First-principles data

Fe₄CoZnO₈ [#216] by r2SCAN+U => largest atomic moment 4.01 μB, magnetisation 1.31 T, lead of parallel spins over the best other order -57 meV per magnetic atom [experiment: Co0.5Zn0.5Fe2O4 (alloy, Fd-3m): saturation moment per atom = 0.8286 μB (nanostructure, 4 K, VSM to 10 T)]
hexagonal NbSi₂(0001) by r2SCAN meta-GGA => surface energy 2.39 J/m²
Bi₂Ca₄O₉(10-14) [#165] by r2SCAN meta-GGA => surface energy 1.03 J/m²
InPd₂O₄ [#88] by r2SCAN meta-GGA => net magnetic moment 0.00 μB per atom
α-Cu₂BaSe₂ by perturbation theory (r2SCAN) => electronic permittivity, as AMSET was given it 9.0
Zn₂Sr₂As₃ [#12] by HSE06 hybrid DFT => lattice thermal conductivity along a at 300 K by the Boltzmann equation in HSE06 1.72 W/(m K), lattice thermal conductivity along b at 300 K by the Boltzmann equation in HSE06 2.76 W/(m K), lattice thermal conductivity along c at 300 K by the Boltzmann equation in HSE06 1.88 W/(m K), free path beyond which half of the heat is carried at 300 K by the Boltzmann equation in HSE06 21.7 nm, mean lattice thermal conductivity with one isotope of each element at 300 K by the Boltzmann equation in HSE06 2.10 W/(m K), share of the heat-carrying phonons' scattering that is by four-phonon collisions at 300 K by the Boltzmann equation in HSE06 6.0 %
ThLa₄SbTe₄ [#87], spin-orbit: if heavy by Eliashberg theory (on r2SCAN's linear response, with PBEsol's spin-orbit correction) => superconducting temperature by isotropic Eliashberg theory 0.2 K, superconducting temperature by anisotropic Eliashberg theory in r2SCAN, with any correction for spin-orbit coupling 0.3 K, electron-phonon coupling λ 0.42, logarithmic mean energy of the phonons that couple in r2SCAN, with any correction for spin-orbit coupling 9.1 meV, Sommerfeld coefficient γ in r2SCAN, with any correction for spin-orbit coupling 23.58 mJ/(mol K²), London penetration depth without defects in r2SCAN, with any correction for spin-orbit coupling 54 nm
Sc2InS4 [C2/m] by r2SCAN meta-GGA => shear modulus 25 GPa, Young's modulus 65 GPa